r2SCAN run on orthorhombic B3 Co1 Ni2 (space group Cmcm) finished: mean atomic volume = 7.8 Å³/atom
CHGNet 0.3.0 (machine-learned potential) run on trigonal lithium hexafluoromanganate(IV) (space group P-31c) finished: mean atomic volume = 11.0 Å³/atom [lab value: Li2MnF6 (P-3m1): volume 10.44 Å³/atom (diffraction)]
PBE run on trigonal Au3 Bi3 In2 Sn1 (space group P3m1) finished: mean atomic volume = 27.5 Å³/atom
rev-vdW-DF2 run on α-tin(II) oxide (space group P4/nmm), relaxed from Cmce form 2 finished: mean atomic volume = 17.9 Å³/atom [lab value: volume 17.48 Å³/atom (diffraction)]
PBEsol run on Ba2BiNbO6 (space group P4/mmm) finished: mean atomic volume = 15.5 Å³/atom
PBE run on Na12Au2CuAgO8 (space group Amm2), -3% biaxial strain in the (001) plane finished: mean atomic volume = 17.5 Å³/atom
PET-OMat-S+D3(BJ) (machine-learned potential) run on orthorhombic perovskite barium titanium oxide, under uniaxial strain of -1.5% in the [001] direction finished: mean atomic volume = 13.0 Å³/atom [lab value: unstrained BaTiO3 (Amm2): volume 12.85 Å³/atom (diffraction)]
r2SCAN run on AlN (space group F-43m) finished: mean atomic volume = 10.4 Å³/atom [lab value: AlN (P63mc): volume 10.43 Å³/atom (diffraction)]
PBE run on rhombohedral Mg4 Mn1 O5 (space group R-3m), under uniaxial strain of +0.8% in the [0001] direction finished: mean atomic volume = 10.0 Å³/atom
MACE-MPA-0 (machine-learned potential) run on LiMg2Ag (space group Fm-3m), -0.75% uniaxial strain along [111] finished: mean atomic volume = 18.5 Å³/atom
RPBE run on WC-type NbN (space group P-6m2) finished: mean atomic volume = 11.1 Å³/atom [lab value: volume 10.44 Å³/atom (diffraction)]
MACE-MPA-0 (machine-learned potential) run on zinc monoselenide, +1.5% (001) biaxial strain finished: mean atomic volume = 24.0 Å³/atom [lab value: unstrained ZnSe (F-43m): volume 22.76 Å³/atom (diffraction)]
PBEsol run on hcp elemental cadmium, -4.5% (10-10) biaxial strain finished: mean atomic volume = 20.9 Å³/atom [lab value: unstrained Cd (P63/mmc): volume 21.59 Å³/atom (diffraction)]
PBE run on tetragonal Nb2 O6 Pb1 Sr1 (space group P4/mmm), under uniaxial strain of -1% in the [001] direction finished: mean atomic volume = 13.4 Å³/atom
PBEsol run on cubic Hf1 K1 La1 O6 Ti1 (space group F-43m) finished: mean atomic volume = 12.6 Å³/atom
revPBE+D3(BJ) run on tetragonal Ca2 Cl7 Rb3 (space group I4/mmm) finished: mean atomic volume = 32.6 Å³/atom